DFT results

r2SCAN+rVV10 gives Cs3GeF7 [Pm-3m] a volume per atom of 19.9 A^3/atom. In experiments on Cs3GeF7 (P4/mbm), the volume is 20.06 Å³/atom (diffraction).
r2SCAN+D4 predicts that PH3S [P-1] has a volume per atom of 14.8 A^3/atom.
DFT-PBE predicts that tetragonal Be₂Zr₂Mg [P4/mbm, tetragonal] has a volume per atom of 16.9 A^3/atom.
r2SCAN+rVV10 predicts that Zn2Be5Mn3S10 [P3m1] has a volume per atom of 17.1 A^3/atom.
DFT-PBE predicts that tetragonal MgCs₃H₅ [I4/mcm, tetragonal] has a volume per atom of 25.4 A^3/atom. Measurements on it find a volume of 24.90 Å³/atom (diffraction).
DFT-r2SCAN predicts that orthorhombic PtLaGe [Pnma, orthorhombic] (spin-unpolarized) has a volume per atom of 21.8 A^3/atom.
DFT-PBE predicts that cubic Cr₂FeO₄ [Fd-3m, cubic] has a volume per atom of 10.5 A^3/atom. Experiment gives Cr2FeO4 (Fd-3m) a volume of 10.50 Å³/atom (diffraction).
r2SCAN+U predicts that tetragonal MnCuRb₂F₆ [I4/mmm, tetragonal] has a volume per atom of 14.7 A^3/atom.